EuPdGe (P21/c): calculated and measured properties

Volume
- experiment: 22.18 Å³/atom (diffraction)
- calculated, r2SCAN: 21.94 Å³/atom